Simulation summary

- Zr12AlSi5C6 (P-62m): OFR2 (remark: doubtful: it includes the strain energy of another functional's geometry) energy of formation -0.85 eV per atom
- Ga2Cu2ZrHf (P-6m2), ordering with P-6m2 symmetry, 25% of pairs unlike: r2SCAN density of states within about 0.4 eV of the Fermi level 0.467 states/eV per atom
- TiMnCoGa (F-43m): r2SCAN (remark: doubtful) energy of formation -0.33 eV per atom
- Al3Co4Ti (I4/mmm), at a pressure of 3 GPa: PET-OMat-S (machine-learned potential) volume 11.8 Å³ per atom
- HfZr3Se2Te6 (P2/m): HSE06 density of states within about 0.4 eV of the Fermi level 0.113 states/eV per atom
- Zn2Cd2STe3 (R3m): r2SCAN+D4 (remark: doubtful: it includes the strain energy of another functional's geometry) energy of formation -0.54 eV per atom
- Sn2Ni3Cu2 (Cm), +1.5% [100]/[010] shear strain: PET-OMat-S (machine-learned potential) energy relative to the unstrained cell 0.275 meV/atom, shear stress 0.344 GPa
- wurtzite InAs (P63mc), +0.8% (10-10) biaxial strain: MACE-MPA-0 (machine-learned potential) volume 30.0 Å³ per atom [measured: unstrained InAs (F-43m): volume = 27.79 Å³/atom (diffraction)]
- Ti2WTa3C6 (P-3m1), uniaxially strained by +1% along [11-20]: r2SCAN volume 10.7 Å³ per atom
- NiYGe (P63/mmc): PBEsol energy of formation -0.81 eV per atom
- Nb4Li3NaO12 (Im-3m): r2SCAN volume 12.2 Å³ per atom
- rhombohedral FeBiO3, +6.75% [1-100]/[0001] shear strain: HSE06 calculated band gap 3.38 eV
- CS2 (Pbcn), at a pressure of 0.5 GPa: EV93 hole mass (harmonic mean over directions) 1.358 m_e
- MnMg7O8 (P4/mmm), uniaxial ε_[110] = +1%, ε_⊥ = 0: PBEsol calculated band gap 0.00 eV
- CSi4 (Imm2), +1.5% (001) biaxial strain: MEAM (force field) energy relative to the unstrained cell 4.334 meV/atom, mean in-plane stress, positive in tension 2.846 GPa
- ordered Sn0.5Ge2.5N4 (F-43m), constrained to the SnSi5N8 lattice: MVS hole mass (harmonic mean over directions) 0.886 m_e
- Pb2Rh (Fm-3m): r2SCAN volume 24.2 Å³ per atom [measured: Pb2Rh (I4/mcm): volume = 21.64 Å³/atom (diffraction)]
- Al7GaP2As6 (Pmm2): r2SCAN mean electron mass 0.31 electron masses
- AgNb (P4/mmm): PBEsol density of states within about 0.2 eV of the Fermi level 0.895 states/eV per atom, mean Fermi velocity 5.541 10⁵ m/s
- WVO5 (C2/c): MACE-MPA-0 (machine-learned potential) (remark: doubtful: it relaxed to a cell whose proportions differ from the given one's by over 8%) volume 15.7 Å³ per atom
- Fe2CrScC (P4/mmm): HSE06 calculated band gap 0.00 eV
- Co3Si (P63/mmc), -3% uniaxial strain along [1-100]: r2SCAN volume 10.0 Å³ per atom
- ZnPt2Fe (P4/mmm): N12 (remark: doubtful) magnetocrystalline anisotropy (positive for an easy axis) 0.136 meV/atom, magnetocrystalline anisotropy per volume (positive for an easy axis) 1.584 MJ/m³
- SrCu2Se2 (P-3m1): PBEsol hole mass (harmonic mean over directions) 0.182 m_e